compound  space group  system  method  atomic volume [A^3/atom]  measured
rock-salt NaCl  Fm-3m  -  PET-OMat-S+D3(BJ) (machine-learned potential)  21.7  volume 21.99 Å³/atom (293 K, diffraction)
Li7TaO6  R3, rhombohedral  -  MACE-MPA-0 (machine-learned potential)  9.6  -
WNbCo6  P4/mmm  +3.6% biaxial strain in the (001) plane  PBEsol  11.8  -
Ba2TaIrO6  P4/mmm, tetragonal  -  r2SCAN  13.6  -
heazlewoodite-type trinickel diselenide  -  -1% (0001) biaxial strain  LDA  14.2  unstrained Ni3Se2 (R32): volume 15.22 Å³/atom (diffraction)
Sr2ZrSnO6  I4/m, tetragonal  -  SevenNet-l3i5 (machine-learned potential)  14.1  -
hcp Hf  P63/mmc  -  r2SCAN  22.2  volume 22.38 Å³/atom (diffraction)
TiSnS3Se  P3m1  -4.5% biaxial strain in the (0001) plane  PBE+D3(BJ)  19.7  -
TiCu  P-6m2  -  MACE-MPA-0 (machine-learned potential)  14.5  TiCu (P4/mmm): volume 14.08 Å³/atom (diffraction)
BaSrTi2O6 (BST50)  P4/mmm, tetragonal  uniaxially strained by +0.5% along [001]  PBE  12.7  -
Si2CGe  R3m, rhombohedral  -  PBE+D3  16.0  -
sulvanite-type copper tantalum telluride  -  -  PET-OMAD-S+D3(BJ) (machine-learned potential)  23.3  -
rock-salt GeC  Fm-3m  -  PBEsol  10.2  -
Al5PAs4  Cm  -  TPSS  22.7  -
HfW3Mo2N6  C2/m, monoclinic  -2.4% (001) biaxial strain  PBE  10.1  -
La2TiFeO6  Amm2, orthorhombic  -  MACE-MPA-0 (machine-learned potential)  20.8  -
Ti2Ir3Pt3B2  P4mm, tetragonal  at 12 GPa  MACE-MPA-0 (machine-learned potential)  13.9  -
Al3AgSn  Cm, monoclinic  at 2.5 GPa  PBEsol  18.0  -
Ti4CN3  Pm-3m  -  r2SCAN  9.7  -
La2Se2HI  Pmm2, orthorhombic  -  MACE-MPA-0+D3(BJ) (machine-learned potential)  27.5  -
AuAgHg2  Pmm2, orthorhombic  -0.75% (001) biaxial strain  PBEsol  18.7  -
4H-germanium  P6_3/mmc, hexagonal  +3% (0001) biaxial strain  PBE  25.2  unstrained Ge (Fd-3m): volume 22.64 Å³/atom (298 K, diffraction)
CrMoO6  P4/mmm, tetragonal  -  PBE  13.0  -
GaBP2  R3m  -1.5% biaxial strain in the (0001) plane  r2SCAN  15.4  -
NiAl7  I4/mmm  +2.4% biaxial strain in the (001) plane  MEAM (force field)  15.5  -
Li4MgZnSiGeO8  Pm  at 3 GPa  PET-OMat-S (machine-learned potential)  10.5  -
Si3GeSn2  Cm, monoclinic  uniaxially strained by -2.25% along [001]  MACE-MPA-0 (machine-learned potential)  25.2  -
CrMoN2  P-3m1, trigonal  -  PBEsol  8.9  -
LaNiSnH2  P63/mmc  -1.5% uniaxial strain along [0001]  PET-OMat-S (machine-learned potential)  14.6  -
MgAgZnSn  F-43m  -  revPBE+D3(BJ)  18.8  -
cubic rubidium selenide  -  +1.6% (110) biaxial strain  r2SCAN+D3(BJ)-ATM  43.3  unstrained Rb2Se (Fm-3m): volume 42.97 Å³/atom (diffraction)
Pt6Si5  P21/m  -3% uniaxial strain along [010]  r2SCAN  15.2  -